Formula & Symmetry & Case & Method & Remark & Volume [Å³ per atom] & measured \\
\hline
LiZrNO & P-6m2, no. 187 & - & DFT-PBEsol & - & 12 & - \\
Hf2CSn & R-3m, no. 166 & - & DFT-PBEsol & - & 17 & - \\
Au2CdSiTe4 & I-42m & - & PBEsol+D3(BJ) & - & 29 & - \\
BaRhAsO6 & P312, no. 149 & - & DFT-PBEsol & - & 14 & - \\
WTiRh6 & P-6m2 & - & DFT-PBEsol & - & 14 & - \\
Ta4Pt & C2/m & - & DFT-r2SCAN & - & 17 & - \\
Ca3BeN2O & P4/mmm, no. 123 & - & DFT (LDA) & - & 14 & - \\
Ba2LaRuO6 & R-3, no. 148 & +0.75% isotropic strain within the (0001) plane & DFT-PBEsol & not the ground state & 15 & unstrained Ba2LaRuO6 (P-1): volume 15.59 Å³/atom (diffraction) \\
Ru2Ga2Ge & P-3m1 & - & DFT-r2SCAN & - & 15 & - \\
MgNaN & Ama2, no. 40 & - & AM05 & - & 17 & - \\
Sc2AlF9 & P-3m1, no. 164 & -2.4% isotropic strain within the (0001) plane & DFT-r2SCAN & - & 14 & - \\
IrAuSn4 & P4/mmm & - & GAM & - & 25 & - \\